DFT results

We ran PET-OMAD-S (machine-learned potential) on Hf5Zr2C7 (space group C2/m, No. 12) (under biaxial strain of -1% in the (100) plane) and found that its average volume per atom is 12.2 Å^3/atom.
We ran rev-vdW-DF2 on Si (space group Pm-3m) (started as R-3m) and found that its average volume per atom is 16.4 Å^3/atom. Measurements on Si (Fd-3m) find a volume of 20.02 Å³/atom (diffraction).
We ran DFT (LDA) on RbLiNb2O6 (space group R3, No. 146) (remark: doubtful: this method may have relaxed the cell to another structure than the given one) and found that its average volume per atom is 15.4 Å^3/atom.
We ran PET-MAD-S 1.6 (machine-learned potential) on Ag2InSn (space group Cmmm, No. 65) (under biaxial strain of +1% in the (010) plane) and found that its average volume per atom is 21.1 Å^3/atom.
When BaCuTeF (space group P4/nmm, No. 129) is calculated with DFT (LDA), the average volume per atom is 21.2 Å^3/atom.
When Cd2SeTe (space group P3m1, No. 156) (under biaxial strain of -0.8% in the (0001) plane) is calculated with bond-order (force field), the average volume per atom is 30.4 Å^3/atom.
We ran DFT-PBEsol on TiMoS5 (space group Pmn2_1, No. 31) and found that its average volume per atom is 22.9 Å^3/atom.
We ran SevenNet-0+D3(BJ) (machine-learned potential) on HfSn3O8 (space group Fmm2, No. 42) (pressure: 3 GPa) and found that its average volume per atom is 28.6 Å^3/atom.
We ran Stillinger-Weber (force field) on Zn8S5Se3 (space group P3m1, No. 156) (under biaxial strain of +1% in the (0001) plane) and found that its average volume per atom is 21.2 Å^3/atom.
We ran CHGNet 0.3.0 (machine-learned potential) on Ga6AlSb7 (space group Imm2, No. 44) and found that its average volume per atom is 29.9 Å^3/atom.
When rock-salt VC (space group Fm-3m, No. 225) is calculated with DFT-r2SCAN, the average volume per atom is 8.9 Å^3/atom. As measured, it has a volume of 9.14 Å³/atom (diffraction).
We ran PET-OMat-S (machine-learned potential) on ZrNbTa2Si2 (space group Amm2, No. 38) (pressure: 6 GPa) and found that its average volume per atom is 16.8 Å^3/atom.
When hcp Cu is calculated with DFT-PBEsol, the average volume per atom is 11.4 Å^3/atom. As measured, Cu (Fm-3m) has a volume of 11.81 Å³/atom (diffraction).
When SnOS (space group P213) is calculated with DFT (LDA), the average volume per atom is 15.7 Å^3/atom.
We ran DFT-PBE on CaZrAg2Pb2 (space group P-62m) (at 2 GPa) and found that its average volume per atom is 23.6 Å^3/atom.
When Na2HgO2 (space group I4/mmm, No. 139) (under biaxial strain of +1.6% in the (001) plane) is calculated with PET-OMat-S (machine-learned potential), the average volume per atom is 16.6 Å^3/atom. In the lab, unstrained Na2HgO2 (I4/mmm) shows a volume of 15.49 Å³/atom (diffraction).
We ran rev-vdW-DF2 on Ge2Bi2STe4 (space group R3m) and found that its average volume per atom is 30.1 Å^3/atom.
When Cs2Ni3P2Br2 (space group Fmm2, No. 42) (pressure: 2 GPa) is calculated with DFT-PBEsol, the average volume per atom is 23.5 Å^3/atom.
We ran revPBE on tetragonal PbTiO3 (space group P4mm) (-0.75% uniaxial strain along [110]) and found that its average volume per atom is 14.7 Å^3/atom. As measured, unstrained PbTiO3 (P4mm) has a volume of 12.63 Å³/atom (diffraction).
When Sr2FeSnO6 (space group P4/mmm) is calculated with DFT-PBEsol, the average volume per atom is 12.3 Å^3/atom.
When TiWO5 (space group Amm2, No. 38) (under biaxial strain of -1.5% in the (100) plane) is calculated with DFT-PBE, the average volume per atom is 12.9 Å^3/atom.
When VNbCN (space group P3m1) is calculated with DFT-PBEsol, the average volume per atom is 9.9 Å^3/atom.
We ran SevenNet-l3i5 (machine-learned potential) on Fe2Ni5 (space group C2/m, No. 12) (under biaxial strain of +4.5% in the (001) plane) and found that its average volume per atom is 11.3 Å^3/atom.
When MgMn3V4O12 (space group Im-3, No. 204) is calculated with DFT-PBE, the average volume per atom is 10.1 Å^3/atom.
We ran MACE-MPA-0 (machine-learned potential) on ZrTi2N3 (space group Immm, No. 71) and found that its average volume per atom is 10.6 Å^3/atom.
When SrCO3 (space group Pnma, No. 62) is calculated with DFT-PBE, the average volume per atom is 14.9 Å^3/atom. Measurements on it find a volume of 12.76 Å³/atom (diffraction).
When ScSi2NbO8 (space group I-4m2) is calculated with DFT-PBEsol, the average volume per atom is 10.4 Å^3/atom.
We ran PBE+D3(BJ) on Sb2Se2Te (space group R-3m) (+3% biaxial strain in the (0001) plane) and found that its average volume per atom is 28.6 Å^3/atom. In experiments on unstrained Sb2Se2Te (R3m), the volume is 28.79 Å³/atom (diffraction).
When Ga8Te2Se3S3 (space group P3m1, No. 156) is calculated with r²SCAN+rVV10, the average volume per atom is 24.8 Å^3/atom.
We ran DFT-PBE on InGaTe2 (space group I222, No. 23) (under biaxial strain of -2% in the (010) plane) and found that its average volume per atom is 30.5 Å^3/atom.
We ran CHGNet 0.3.0 (machine-learned potential) on rutile-type PdF2 (remark: doubtful: it relaxed to a cell whose proportions differ from the given one's by over 8%) and found that its average volume per atom is 13.8 Å^3/atom. Measurements on it find a volume of 13.87 Å³/atom (diffraction).
We ran DFT-PBE on HfSi3O8 (space group Fmm2, No. 42) and found that its average volume per atom is 21.1 Å^3/atom.